Computed values

* ZnGa2SiN4 in Pmm2: TASK calculated VBM–CBM gap 2.11 eV
* In2BiSbO8 in Immm: r²SCAN calculated direct gap E_g,dir 0.306 eV
* RuAl2 in Fddd, -2% isotropic strain within the (001) plane: N12-SX calculated VBM–CBM gap 0.62 eV [experiment: unstrained RuAl2 (Fddd): band gap 0.3 eV (polycrystal, 95% dense, Arrhenius fit of resistivity above 500 K)]
* MgCdZnS3 in Cm: r2SCAN+D3(BJ)-ATM conduction-band effective mass 0.22 m_e